Within PBEsol, Hf2MoCoIr2Si3 [Amm2] is found to have a V/N of 14.5 Å³/atom. Ag3PS4 [I-42m] (under biaxial strain of -1% in the (001) plane) was studied in PBEsol+D3, where its V/N equals 20.4 Å³/atom. In the lab, unstrained Ag3PS4 (Pmn21) shows a volume of 21.32 Å³/atom (diffraction).